crystal  symmetry  method  volume per atom [A^3/atom]  observed
Ge3O4F4  Pm  r2SCAN+rVV10  11.8  -
AgPtAsS2  Cmc21  r2SCAN+rVV10  19.1  -
KAu$_3$S$_2$  P-3m1, #164  DFT-r2SCAN  27.1  -
SiO$_2$  Cmc2$_1$, #36  DFT-r2SCAN  17.0  volume = 16.90 Å³/atom (150 K, diffraction)
Lu$_2$TeO$_6$  P4$_2$/mnm, #136  DFT-HSE06  13.1  -
MnThI$_6$  C2, #5  r2SCAN+U+rVV10  41.4  -
Mn$_7$Cl$_{12}$  P-3m1, #164  r2SCAN+U+rVV10  22.7  -
BaB2S4  Cc  DFT-r2SCAN  21.6  volume = 20.99 Å³/atom (diffraction)